Simulation summary

| Compound | Space group | Case | experiment | Functional | Remark | Result |
|---|---|---|---|---|---|---|
| hexagonal titanium diboride | - | applied [1-100]–[11-20] shear of +2.25% | - | HSE06 | - | density of states within about 0.2 eV of the Fermi level 0.098 states/eV per atom; energy relative to the unstrained cell 4.249 meV/atom; shear stress 7.246 GPa |
| Mg$_2$CdCu$_4$O$_7$ | R3m, No. 160 | - | - | MACE-MPA-0 (machine-learned potential) | - | shear modulus (Hill average) 22.39 GPa; Young's modulus (Hill average) 63.13 GPa; elastic constant C11 164.1 GPa; elastic constant C12 99.12 GPa; elastic constant C13 83.65 GPa; elastic constant C33 184.8 GPa |
| niobium metal | Im-3m, No. 229 | under biaxial strain of +0.8% in the (110) plane | unstrained Nb (Im-3m): refractive index = 2.89 (at 506 nm) | PBEsol | doubtful: two programs disagree under PBEsol | refractive index at 589 nm 2.923 |
| GeBi$_2$Te$_4$ | R-3m, No. 166 | under biaxial strain of -1% in the (10-10) plane | - | HSE06 | - | mean electron effective mass 0.12 electron masses |
| BaMg$_2$Si$_2$O$_7$ | C2/c, No. 15 | under biaxial strain of +4.5% in the (001) plane | - | PBEsol | - | energy relative to the unstrained cell 9.771 meV/atom; mean in-plane stress, positive in tension 1.709 GPa |
| C$_4$Cl$_4$S$_3$ | P-1, No. 2 | under biaxial strain of -0.75% in the (001) plane | - | r2SCAN+D3(BJ) | - | energy relative to the unstrained cell 0.193 meV/atom; mean in-plane stress, positive in tension -0.192 GPa |
| C2N2Se3 | Pnma | - | - | r2SCAN+D3(BJ) | - | bulk modulus 12 GPa |
| ordered Si$_{1.5}$Sn$_{0.5}$C | P3m1, No. 156 | - | - | PBEsol | - | formation energy 0.41 eV per atom |
| L12 FePd$_3$ | - | at 5 GPa | - | EAM (force field) | - | volume 13.7 Å³ per atom |
| MoPd$_4$Ag | Pmmm, No. 47 | - | - | PBEsol | - | density of states within about 0.2 eV of the Fermi level 0.602 states/eV per atom |
| LuScH4F2 | I4/mmm | - | - | HSE06 | - | density 3.253 g/cm³; mean distance to the nearest neighbour 1.979 Å; lattice constant a 5.674 Å; lattice constant c 8.308 Å; mean distance from the Sc site to its 6 nearest neighbours 1.970 Å |
| chalcopyrite silver aluminum disulfide | I-42d, No. 122 | under biaxial strain of -2% in the (100) plane | - | PET-OMat-S+D3(BJ) (machine-learned potential) | - | energy relative to the unstrained cell 3.227 meV/atom; mean in-plane stress, positive in tension -1.249 GPa |
| CoIn$_2$ | Fddd, No. 70 | - | volume = 18.46 Å³/atom (diffraction) | PBEsol | - | volume 17.7 Å³ per atom |
| NiVO$_4$ | Imma, No. 74 | - | - | GAM | doubtful: it includes the strain energy of another functional's geometry | formation energy -1.14 eV per atom |
| CuCo | Pmma, No. 51 | - | - | HSE06 | - | density of states within about 0.2 eV of the Fermi level 0.228 states/eV per atom; spin polarisation near the Fermi level -2.39 %; largest spin moment on one atom 2.282 μB |
| AlSiO$_3$ | P-31m, No. 162 | - | - | SevenNet-l3i5+D3(BJ) (machine-learned potential) | - | elastic constant C44 40.18 GPa; Poisson's ratio (Hill average) 0.248; longitudinal speed of sound in a polycrystal 8.198 km/s; transverse speed of sound in a polycrystal 4.744 km/s; elastic Debye temperature 704.7 K |
| MgZn$_2$O$_3$ | P3m1, No. 156 | uniaxial [11-20] strain of +2.4% | - | r2SCAN | - | volume 11.9 Å³ per atom |
| Ni5SnP | P4/mmm | - | - | SevenNet-l3i5 (machine-learned potential) | - | formation energy -0.37 eV per atom |
| ordered Sr$_{0.5}$Ca$_{0.5}$Ni$_2$F$_6$ | C2/m, No. 12 | under biaxial strain of +2% in the (001) plane | - | B1WC | - | computed band gap 4.97 eV |
| CsRbSb₂O₅ | P1, #1 | - | - | HSE06 | - | computed smallest direct gap 4.719 eV |
| C$_4$H$_8$N$_{10}$O$_8$ | P-1, No. 2 | - | volume = 9.79 Å³/atom (296 K, diffraction) | HSE06+D3(BJ) | - | volume 9.8 Å³ per atom |
| Lu3Zn4Si2 | P-62m | - | - | PET-OMAD-S (machine-learned potential) | - | lowest optical phonon at the zone centre (negative if imaginary) 90.48 cm⁻¹ |
| C34H44 | P-1 | at 1 GPa | - | HISS | - | computed smallest direct gap 2.296 eV; hole mass (harmonic mean over directions) 5.863 m_e |
| K$_2$NaTa$_3$O$_9$ | P-3m1, No. 164 | - | - | HSE06 | - | computed band gap 3.57 eV |
| TaPt$_4$SSe$_9$ | P3m1, No. 156 | - | - | r2SCAN+rVV10 | - | formation energy -0.55 eV per atom |
| WSnS$_3$Se | Pm, No. 6 | - | - | r2SCAN+rVV10 | - | density of states within about 0.2 eV of the Fermi level 0.228 states/eV per atom |
| TaRh$_2$Co | Ama2, No. 40 | - | - | HSE06 | - | computed band gap 0.00 eV |
| ZnIn$_4$P$_4$Se | R3m, No. 160 | under biaxial strain of +2.4% in the (0001) plane | - | HSE06 | doubtful: the k-mesh, or the interpolation on it, may be too coarse | computed smallest direct gap 1.175 eV |
| Mg₃SSeTe | Imm2, #44 | - | - | PBEsol | - | formation energy -1.12 eV per atom |
| TaCo | P4/nmm, No. 129 | - | - | r2SCAN | doubtful: a missing or small moment may come from starting with too little spin, or none | density of states within about 0.2 eV of the Fermi level 1.229 states/eV per atom; mean Fermi velocity 2.646 10⁵ m/s |
| barium copper sulfide fluoride | P4/nmm, No. 129 | - | optical gap = 3.2 eV (at about 300 K) | PBE0 | - | computed band gap 3.47 eV |
| ordered Ga$_{0.4}$Al$_{0.6}$P | Cm, No. 8 | uniaxial [100] strain of +1.5% | - | r2SCAN0 | - | onset of strong absorption (10 per μm) 4.617 eV; reflectance at 589 nm 21.86 %; refractive index at 589 nm 2.756; extinction coefficient at 589 nm 0.000; refractive index at 193 nm 3.306; extinction coefficient at 193 nm 3.523 |